tetragonal CdZn3S2Te2 (P-4m2), (001)-plane biaxial strain: +0.8% | PBE | lattice constant a: 4.220 Å | lattice constant c: 11.73 Å | density: 4.988 g/cm³ | mean distance to the nearest neighbour: 2.532 Å | shortest distance from S to its first shell of neighbours: 2.427 Å | longest distance from S to its first shell of neighbours: 2.440 Å
orthorhombic GeSnO4 (Cmmm) | PBEsol | lattice constant a: 6.450 Å | lattice constant b: 6.562 Å | lattice constant c: 3.060 Å | density: 6.547 g/cm³ | mean distance to the nearest neighbour: 1.929 Å | shortest distance from Sn to its first shell of neighbours: 2.036 Å
MgAg5Cd4 (P4/mmm) | r2SCAN | lattice constant a: 3.393 Å | lattice constant c: 16.15 Å | density: 9.050 g/cm³ | mean distance to the nearest neighbour: 2.885 Å | shortest distance from Cd to its first shell of neighbours: 2.896 Å | longest distance from Cd to its first shell of neighbours: 3.393 Å
trigonal Co3Ni4Cu3 (P3m1), (0001)-plane biaxial strain: -3% | PBEsol | lattice constant a: 2.393 Å | lattice constant c: 20.61 Å | density: 9.784 g/cm³ | mean distance to the nearest neighbour: 2.393 Å | shortest distance from Co to its first shell of neighbours: 2.393 Å | longest distance from Co to its first shell of neighbours: 2.536 Å
cubic lead(II) titanate | PBE | lattice constant a: 3.967 Å | density: 8.060 g/cm³ | mean distance to the nearest neighbour: 2.148 Å | shortest distance from O to its first shell of neighbours: 1.984 Å | longest distance from O to its first shell of neighbours: 1.984 Å; vs experiment: a = 3.96 Å (cubic perovskite); PbTiO3 (perovskite, P4mm): density 8.014 g/cm³ (from unit-cell volume)
hexagonal Pd6GeSi2 (P-6), uniaxial [0001] strain of -0.75% | PBE | lattice constant a: 6.640 Å | lattice constant c: 3.477 Å | density: 9.597 g/cm³ | mean distance to the nearest neighbour: 2.500 Å | shortest distance from Pd to its first shell of neighbours: 2.452 Å | longest distance from Pd to its first shell of neighbours: 2.950 Å
tetragonal BaSrTa2O6 (P4/mmm) | PBEsol | lattice constant a: 4.053 Å | lattice constant c: 8.102 Å | density: 8.518 g/cm³ | mean distance to the nearest neighbour: 2.185 Å
rhombohedral GeSi7 (R3) | PBE | lattice constant a: 9.484 Å | lattice constant c: 5.796 Å | density: 2.971 g/cm³ | mean distance to the nearest neighbour: 2.355 Å
15R-carborundum, (0001)-plane biaxial strain: +1.2% | PBEsol | lattice constant a: 3.117 Å | lattice constant c: 37.70 Å | density: 3.148 g/cm³ | mean distance to the nearest neighbour: 1.894 Å | shortest distance from C to its first shell of neighbours: 1.892 Å | longest distance from C to its first shell of neighbours: 1.905 Å; vs experiment: unstrained SiC (15-layer polytype, R3m): a = 3.08, c = 37.7 Å; unstrained SiC (15R, R3m): density 3.21 g/cm³
orthorhombic Si2GeO6 (C222), uniaxial [100] strain of +2% | PBEsol | lattice constant a: 5.246 Å | lattice constant b: 9.020 Å | lattice constant c: 5.607 Å | density: 2.814 g/cm³ | mean distance to the nearest neighbour: 1.633 Å | shortest distance from Si to its first shell of neighbours: 1.621 Å
trigonal SnNbS2Se2 (P3m1) | PBE+D3(BJ) | lattice constant a: 3.507 Å | lattice constant c: 11.97 Å | density: 5.647 g/cm³ | mean distance to the nearest neighbour: 2.585 Å | shortest distance from Nb to its first shell of neighbours: 2.489 Å | longest distance from Nb to its first shell of neighbours: 2.633 Å
CuCo5S8 (F-43m) | PBEsol | lattice constant a: 9.233 Å | density: 5.187 g/cm³ | mean distance to the nearest neighbour: 2.169 Å | shortest distance from Cu to its first shell of neighbours: 2.198 Å | longest distance from Cu to its first shell of neighbours: 2.198 Å
orthorhombic GeSi15 (Amm2), (010)-plane biaxial strain: -2.4% | PBEsol | lattice constant a: 3.769 Å | lattice constant b: 7.840 Å | lattice constant c: 21.25 Å | density: 2.612 g/cm³ | mean distance to the nearest neighbour: 2.325 Å | shortest distance from Si to its first shell of neighbours: 2.320 Å
tetragonal TBCCO-2201 | PBE | lattice constant a: 3.907 Å | lattice constant c: 23.85 Å | density: 7.690 g/cm³ | mean distance to the nearest neighbour: 2.144 Å | shortest distance from Cu to its first shell of neighbours: 1.954 Å | longest distance from Cu to its first shell of neighbours: 1.954 Å; vs experiment: a = 3.83, c = 23.2 Å (body-centered tetragonal), density 8.06 g/cm³
platinum (Pt), (111)-plane biaxial strain: -1.2% | LDA | lattice constant a: 3.890 Å | density: 22.02 g/cm³ | mean distance to the nearest neighbour: 2.726 Å | shortest distance from Pt to its first shell of neighbours: 2.726 Å | longest distance from Pt to its first shell of neighbours: 2.776 Å | strain normal to the (111) plane: 1.490 %; vs experiment: unstrained Pt (cubic, Fm-3m): density 21.4 g/cm³; unstrained Pt (fcc, Fm-3m): a = 3.92 Å
Ag2ZnC4N4S4 (C2/c) | PBEsol | lattice constant a: 19.47 Å | lattice constant b: 7.781 Å | lattice constant c: 7.977 Å | density: 2.833 g/cm³ | mean distance to the nearest neighbour: 1.527 Å | β of the conventional cell: 95.11 °
monoclinic NbTi3O8 (C2/m), (100)-plane biaxial strain: -1.2% | r2SCAN | lattice constant a: 9.466 Å | lattice constant b: 5.900 Å | lattice constant c: 4.608 Å | density: 4.704 g/cm³ | mean distance to the nearest neighbour: 1.967 Å | shortest distance from Nb to its first shell of neighbours: 1.987 Å
trigonal In2GaN2As (P3m1), uniaxial [0001] strain of -2% | PBE | lattice constant a: 3.725 Å | lattice constant c: 18.17 Å | density: 6.119 g/cm³ | mean distance to the nearest neighbour: 2.193 Å | shortest distance from Ga to its first shell of neighbours: 1.943 Å | longest distance from Ga to its first shell of neighbours: 2.203 Å
bayerite H3AlO3 (P21/c) | PBE+D3(BJ) | lattice constant a: 4.734 Å | lattice constant b: 8.659 Å | lattice constant c: 5.063 Å | density: 2.572 g/cm³ | mean distance to the nearest neighbour: 1.111 Å | β of the conventional cell: 103.9 °; vs experiment: H3AlO3 (monoclinic, P21/c): density 2.42 g/cm³ (298 K)
orthorhombic Ba2InSbSe5 (Cmc21), uniaxial [001] strain of +1.5% | PBEsol | lattice constant a: 4.262 Å | lattice constant b: 18.81 Å | lattice constant c: 13.20 Å | density: 5.690 g/cm³ | mean distance to the nearest neighbour: 2.775 Å | shortest distance from In to its first shell of neighbours: 2.557 Å; vs experiment: Ba2InSbSe5 (Cmc21): a = 4.305, b = 18.968, c = 13.034 Å (153 K, diffraction, on the paper's own axes); unstrained Ba2InSbSe5 (orthorhombic): density 5.65 g/cm³ (153 K, calculated from X-ray cell)
rhombohedral Na6PBi (R-3m), (0001)-plane biaxial strain: +2.4% | PBEsol | lattice constant a: 5.281 Å | lattice constant c: 25.12 Å | density: 3.103 g/cm³ | mean distance to the nearest neighbour: 3.050 Å | shortest distance from Na to its first shell of neighbours: 2.852 Å | longest distance from Na to its first shell of neighbours: 3.834 Å
orthorhombic LuNiZn (Pnma) | PBE | lattice constant a: 6.652 Å | lattice constant b: 3.862 Å | lattice constant c: 7.908 Å
orthorhombic SrCa4Ni17As8 (Amm2) | PBE | lattice constant a: 4.015 Å | lattice constant b: 25.02 Å | lattice constant c: 9.140 Å
rhombohedral bismuth iron oxide (R3c), (0001)-plane biaxial strain: +1.5% | r2SCAN | lattice constant a: 5.658 Å | lattice constant c: 13.71 Å | density: 8.199 g/cm³ | mean distance to the nearest neighbour: 2.021 Å | shortest distance from Bi to its first shell of neighbours: 2.275 Å | longest distance from Bi to its first shell of neighbours: 2.540 Å; vs experiment: unstrained BiFeO3 (rhombohedral R3c): density 8.33 g/cm³ (powder, X-ray density, XRD Rietveld); unstrained BiFeO3 (R3c): a = 5.572, c = 13.853 Å (295 K, X-ray powder diffraction)